orthorhombic Sr₂PdO₃ (Immm) was studied in DFT-PBEsol, where its VRH shear modulus G equals 62.81 GPa, its Young's modulus (Voigt–Reuss–Hill average) equals 158.4 GPa, its ν (Hill average) equals 0.261, its longitudinal acoustic velocity (polycrystalline average) equals 5.615 km/s and its isotropic aggregate VS equals 3.193 km/s. Within PET-OMAD-S (machine-learned potential), cubic Al₃InSb₄ (P4̄3m) is found to have a VRH shear modulus G of 26.42 GPa, a Young's modulus (Voigt–Reuss–Hill average) of 67.09 GPa, a largest normal-mode wavenumber at the simulation cell's Brillouin-zone center of 315.3 1/cm, a mixing enthalpy with respect to F4̄3m AlSb and F4̄3m InSb of 6.775 meV atom⁻¹, a ν (Hill average) of 0.270 and a calculated Vickers hardness (empirical relation) of 3.989 GPa. antifluorite Rb2Se (Fm-3m) was studied in DFT-PBEsol, where its VRH shear modulus G equals 7.03 GPa, its Young's modulus (Voigt–Reuss–Hill average) equals 18.30 GPa, its second-order elastic constant C11 equals 26.74 GPa, its second-order elastic constant C12 equals 9.78 GPa and its second-order elastic constant C44 equals 6.20 GPa. Within PET-OMAD-S (machine-learned potential), NaCl-type NaBr is found to have a VRH shear modulus G of 12.31 GPa, a Young's modulus (Voigt–Reuss–Hill average) of 30.83 GPa, a second-order elastic constant C11 of 44.68 GPa, a second-order elastic constant C12 of 8.74 GPa, a second-order elastic constant C44 of 9.52 GPa and a largest normal-mode wavenumber at the simulation cell's Brillouin-zone center of 149.8 1/cm. When it is measured, the shear modulus is 11.4 GPa, the Young's modulus is 29 GPa, the C11 is 40.1 GPa (295 K), the C12 is 9.86 GPa (NaCl type, single crystal, 4.2 K) and the C44 is 9.7 GPa (rock-salt, single crystal, 293 K). Within PET-OMAD-S (machine-learned potential), rhombohedral CaTl (R3̄m) is found to have a VRH shear modulus G of 15.76 GPa, a Young's modulus (Voigt–Reuss–Hill average) of 41.05 GPa, a second-order elastic constant C11 of 42.74 GPa, a second-order elastic constant C12 of 30.58 GPa, a second-order elastic constant C44 of 29.17 GPa and a ν (Hill average) of 0.302. Within DFT-PBEsol, ScAlN2 (R3m) (+1% uniaxial strain along [1-100]) is found to have a VRH shear modulus G of 57.11 GPa, a Young's modulus (Voigt–Reuss–Hill average) of 153.5 GPa, an E(ε) − E(0) of 0.724 meV atom⁻¹, an axial stress under uniaxial loading (tensile positive) of 1.984 GPa and a ν (Hill average) of 0.344. Within DFT-PBEsol, wurtzite GaSb is found to have a VRH shear modulus G of 30.04 GPa, a Young's modulus (Voigt–Reuss–Hill average) of 75.25 GPa, a second-order elastic constant C11 of 95.54 GPa, a second-order elastic constant C12 of 33.16 GPa, a second-order elastic constant C13 of 22.53 GPa and a second-order elastic constant C33 of 108.6 GPa. As measured, GaSb (F-43m) has a shear modulus of 34 GPa (polycrystal, 298 K). As measured, GaSb (zincblende, F-43m) has a Young's modulus of 88 GPa (isotropic polycrystal average). Within DFT-PBEsol, tetragonal Ag₂BrCl (P4/mmm) is found to have a VRH shear modulus G of 9.42 GPa, a Young's modulus (Voigt–Reuss–Hill average) of 26.71 GPa, a largest normal-mode wavenumber at the simulation cell's Brillouin-zone center of 161.9 1/cm, a mixing enthalpy with respect to Fm3̄m AgCl and Fm3̄m AgBr of 5.808 meV atom⁻¹, a ν (Hill average) of 0.418 and a longitudinal acoustic velocity (polycrystalline average) of 3.247 km/s. Li2MgPb (Fm-3m) was studied in PET-OMAD-S (machine-learned potential), where its VRH shear modulus G equals 14.36 GPa, its Young's modulus (Voigt–Reuss–Hill average) equals 36.99 GPa, its second-order elastic constant C11 equals 32.86 GPa, its second-order elastic constant C12 equals 27.14 GPa, its second-order elastic constant C44 equals 35.35 GPa and its ν (Hill average) equals 0.288. tetragonal TiAgAl₂ (P4/mmm) was studied in MACE-MPA-0 (machine-learned potential), where its VRH shear modulus G equals 69.94 GPa, its Young's modulus (Voigt–Reuss–Hill average) equals 175.4 GPa, its second-order elastic constant C11 equals 188.6 GPa, its second-order elastic constant C12 equals 72.70 GPa, its second-order elastic constant C13 equals 93.53 GPa and its second-order elastic constant C33 equals 171.9 GPa. Within PET-OMAD-S (machine-learned potential), half-Heusler LiZnP is found to have a VRH shear modulus G of 54.09 GPa, a Young's modulus (Voigt–Reuss–Hill average) of 128.3 GPa, a second-order elastic constant C11 of 130.5 GPa, a second-order elastic constant C12 of 36.93 GPa, a second-order elastic constant C44 of 59.58 GPa and a ν (Hill average) of 0.186. trigonal CdAg₂S₂ (P3̄m1) was studied in vdW-DF-C09, where its VRH shear modulus G equals 11.14 GPa, its Young's modulus (Voigt–Reuss–Hill average) equals 32.08 GPa, its second-order elastic constant C11 equals 100.2 GPa, its second-order elastic constant C12 equals 97.26 GPa, its second-order elastic constant C13 equals 75.32 GPa and its second-order elastic constant C33 equals 111.3 GPa. rock-salt PbSe (Fm-3m) was studied in DFT-PBE, where its VRH shear modulus G equals 27.44 GPa, its Young's modulus (Voigt–Reuss–Hill average) equals 68.91 GPa, its second-order elastic constant C11 equals 116.4 GPa, its second-order elastic constant C12 equals 12.36 GPa and its second-order elastic constant C44 equals 17.36 GPa. Experimentally, PbSe (Fm-3m) has a shear modulus of 25.3 GPa (300 K, from measured sound speeds, ultrasonic pulse-echo), a Young's modulus of 65.2 GPa (rock salt, ultrasonic sound velocity), a C11 of 123.7 GPa (300 K), a C12 of 19 GPa (cubic) and a C44 of 15.9 GPa (rock salt, 298 K). rhombohedral ScGaN₂ (R3̄m) (ε_biax = +1% in the (0001) plane) was studied in DFT-PBEsol, where its VRH shear modulus G equals 96.27 GPa, its Young's modulus (Voigt–Reuss–Hill average) equals 249.7 GPa, its second-order elastic constant C11 equals 402.9 GPa, its second-order elastic constant C12 equals 123.8 GPa and its second-order elastic constant C13 equals 96.03 GPa. Within PET-OMAD-S (machine-learned potential), tetragonal TiRuNiSi₂ (I4̄m2) is found to have a VRH shear modulus G of 61.27 GPa, a Young's modulus (Voigt–Reuss–Hill average) of 165.2 GPa, a second-order elastic constant C11 of 221.2 GPa, a second-order elastic constant C12 of 170.1 GPa, a second-order elastic constant C13 of 132.8 GPa and a second-order elastic constant C33 of 325.4 GPa. LuAsO4 (I41/amd) was studied in DFT-PBEsol, where its VRH shear modulus G equals 64.15 GPa, its Young's modulus (Voigt–Reuss–Hill average) equals 167.9 GPa, its second-order elastic constant C11 equals 257.9 GPa, its second-order elastic constant C12 equals 46.61 GPa and its second-order elastic constant C13 equals 99.71 GPa. Within PET-OMAD-S (machine-learned potential), bcc Li is found to have a VRH shear modulus G of 3.24 GPa, a Young's modulus (Voigt–Reuss–Hill average) of 9.00 GPa, a second-order elastic constant C11 of 13.54 GPa, a second-order elastic constant C12 of 13.12 GPa, a second-order elastic constant C44 of 9.83 GPa and a ν (Hill average) of 0.387. In the lab, Li (Im-3m) shows a shear modulus of 4.2 GPa (β (bcc, A2)), a Young's modulus of 11.47 GPa (bcc, 83 K), a C11 of 13.5 GPa (cubic, single crystal, 298 K, adiabatic), a C12 of 11.4 GPa (bcc, 298 K), a C44 of 9.6 GPa (single crystal) and a Poisson's ratio of 0.36 (bcc, 298 K). Within PET-OMAD-S (machine-learned potential), tetragonal In₂GaPSb₂ (I4̄m2) is found to have a VRH shear modulus G of 24.64 GPa, a Young's modulus (Voigt–Reuss–Hill average) of 63.50 GPa, a second-order elastic constant C11 of 89.43 GPa, a second-order elastic constant C12 of 21.63 GPa, a second-order elastic constant C13 of 39.17 GPa and a second-order elastic constant C33 of 72.05 GPa. Within DFT-PBEsol, chalcopyrite CuInSe₂ (I4̄2d) is found to have a VRH shear modulus G of 22.49 GPa, a Young's modulus (Voigt–Reuss–Hill average) of 60.29 GPa, a second-order elastic constant C11 of 80.49 GPa, a second-order elastic constant C12 of 53.99 GPa, a second-order elastic constant C13 of 54.11 GPa and a second-order elastic constant C33 of 81.27 GPa. When it is measured, the shear modulus is 21.81 GPa (polycrystal, 295 K, from pulse-echo speeds of sound) and the Young's modulus is 68.8 GPa (chalcopyrite, ultrasound). tetragonal TiTaC₂ (P4/mmm) was studied in MACE-MPA-0 (machine-learned potential), where its VRH shear modulus G equals 224.8 GPa, its Young's modulus (Voigt–Reuss–Hill average) equals 547.1 GPa, its second-order elastic constant C11 equals 606.5 GPa, its second-order elastic constant C12 equals 218.6 GPa, its second-order elastic constant C13 equals 138.8 GPa and its second-order elastic constant C33 equals 693.2 GPa. Within PET-OMAD-S (machine-learned potential), tetragonal WVSi₄ (P4/mmm) is found to have a VRH shear modulus G of 152.7 GPa, a Young's modulus (Voigt–Reuss–Hill average) of 363.0 GPa, a second-order elastic constant C11 of 329.7 GPa, a second-order elastic constant C12 of 134.6 GPa, a second-order elastic constant C13 of 93.15 GPa and a second-order elastic constant C33 of 454.6 GPa. B3 ZnO (ε_biax = +3% in the (111) plane) was studied in DFT-PBEsol, where its VRH shear modulus G equals 42.51 GPa, its Young's modulus (Voigt–Reuss–Hill average) equals 114.4 GPa, its E(ε) − E(0) equals 14.42 meV atom⁻¹, its half-trace of the in-plane stress tensor (compression negative) equals 7.152 GPa and its ν (Hill average) equals 0.345. Experimentally, unstrained ZnO (P63mc) has a shear modulus of 46 GPa (polycrystal, 298 K). Experimentally, unstrained ZnO (hexagonal, P63mc) has a Young's modulus of 122 GPa (293 K, polycrystal average from single-crystal data) and a Poisson's ratio of 0.358 (293 K, polycrystal average from single-crystal data). Within PET-OMat-S (machine-learned potential), TiCoCu2 (P4mm) is found to have a VRH shear modulus G of 30.55 GPa, a Young's modulus (Voigt–Reuss–Hill average) of 85.75 GPa, a second-order elastic constant C11 of 172.1 GPa, a second-order elastic constant C12 of 170.9 GPa, a second-order elastic constant C13 of 113.3 GPa and a second-order elastic constant C33 of 196.0 GPa. cubic K2SiF6 (Fm-3m) was studied in DFT-PBEsol, where its VRH shear modulus G equals 10.93 GPa, its Young's modulus (Voigt–Reuss–Hill average) equals 28.27 GPa, its second-order elastic constant C11 equals 36.17 GPa, its second-order elastic constant C12 equals 16.05 GPa and its second-order elastic constant C44 equals 11.56 GPa. Within PET-OMAD-S (machine-learned potential), BeH2 (P3121) is found to have a VRH shear modulus G of 24.21 GPa, a Young's modulus (Voigt–Reuss–Hill average) of 56.80 GPa, a second-order elastic constant C11 of 48.39 GPa, a second-order elastic constant C12 of 18.52 GPa, a second-order elastic constant C13 of 11.78 GPa and a second-order elastic constant C33 of 84.32 GPa. Within r²SCAN+rVV10, strontiofluorite (SrF₂) is found to have a VRH shear modulus G of 35.65 GPa, a Young's modulus (Voigt–Reuss–Hill average) of 92.83 GPa, a second-order elastic constant C11 of 130.6 GPa, a second-order elastic constant C12 of 51.89 GPa and a second-order elastic constant C44 of 33.39 GPa. Experimentally, SrF2 (Fm-3m) has a shear modulus of 35 GPa (cubic, 293 K, polycrystal average from single-crystal data), a Young's modulus of 89 GPa, a C11 of 124 GPa (single crystal), a C12 of 45 GPa (single crystal) and a C44 of 31 GPa (single crystal). Within PET-OMAD-S (machine-learned potential), tetragonal SnSi₃ (P4̄m2) is found to have a VRH shear modulus G of 35.34 GPa, a Young's modulus (Voigt–Reuss–Hill average) of 90.96 GPa, a largest normal-mode wavenumber at the simulation cell's Brillouin-zone center of 452.4 1/cm, an enthalpy of mixing ΔH_mix with respect to pure Fd3̄m tin and Fd3̄m silicon of 110.4 meV atom⁻¹, a ν (Hill average) of 0.287 and a longitudinal acoustic velocity (polycrystalline average) of 5.707 km/s. Within DFT-PBEsol, cubic Hf₃TaC₄ (Pm3̄m) is found to have a VRH shear modulus G of 214.0 GPa, a Young's modulus (Voigt–Reuss–Hill average) of 511.5 GPa, a largest normal-mode wavenumber at the simulation cell's Brillouin-zone center of 605.7 1/cm, a mixing enthalpy with respect to Fm3̄m TaC and Fm3̄m HfC of -24.90 meV atom⁻¹, a ν (Hill average) of 0.195 and a longitudinal acoustic velocity (polycrystalline average) of 6.491 km/s. Within DFT-PBEsol, hexagonal La₂O₃ is found to have a VRH shear modulus G of 44.10 GPa, a Young's modulus (Voigt–Reuss–Hill average) of 118.3 GPa, a second-order elastic constant C11 of 216.9 GPa, a second-order elastic constant C12 of 131.1 GPa and a second-order elastic constant C13 of 86.84 GPa. wurtzite CdSe (P6₃mc) (pressure: 1 GPa) was studied in PET-OMAD-S (machine-learned potential), where its VRH shear modulus G equals 13.39 GPa, its Young's modulus (Voigt–Reuss–Hill average) equals 37.20 GPa, its second-order elastic constant C11 equals 73.89 GPa, its second-order elastic constant C12 equals 49.90 GPa, its second-order elastic constant C13 equals 42.29 GPa and its second-order elastic constant C33 equals 86.79 GPa. When CdSe (P63mc) at ambient pressure is measured, the shear modulus is 15.3 GPa, the Young's modulus is 50 GPa, the C11 is 74.9 GPa (single crystal, 298 K) and the C12 is 46.1 GPa. When CdSe (hexagonal, P63mc) at ambient pressure is measured, the C13 is 39.3 GPa (single crystal, constant electric field) and the C33 is 83.6 GPa (single crystal, constant electric field). Within PET-OMAD-S (machine-learned potential), rock-salt ZrN (Fm-3m) (at 10 GPa) is found to have a VRH shear modulus G of 147.8 GPa, a Young's modulus (Voigt–Reuss–Hill average) of 377.6 GPa, a second-order elastic constant C11 of 627.7 GPa, a second-order elastic constant C12 of 110.6 GPa, a second-order elastic constant C44 of 99.78 GPa and a ν (Hill average) of 0.278. When ZrN (Fm-3m) at ambient pressure is measured, the shear modulus is 160 GPa, the C12 is 88 GPa (295 K, neutron scattering), the C44 is 138 GPa (295 K, neutron scattering) and the Poisson's ratio is 0.26. When ZrN (cubic, Fm-3m) at ambient pressure is measured, the Young's modulus is 500 GPa. When ZrN (rock salt, Fm-3m) at ambient pressure is measured, the C11 is 471 GPa. MgSiO₃ ilmenite was studied in DFT-PBEsol, where its VRH shear modulus G equals 125.8 GPa, its Young's modulus (Voigt–Reuss–Hill average) equals 312.5 GPa, its second-order elastic constant C11 equals 438.4 GPa, its second-order elastic constant C12 equals 147.2 GPa and its second-order elastic constant C13 equals 80.21 GPa. When MgSiO3 (R-3) is measured, the shear modulus is 132 GPa (ilmenite structure, 298 K, isotropic average), the C11 is 472 GPa (ilmenite structure, 298 K), the C12 is 168 GPa (ilmenite, single crystal) and the C13 is 70 GPa (ilmenite structure, 298 K). When MgSiO3 (phase not stated) is measured, the Young's modulus is 90 GPa (ceramic).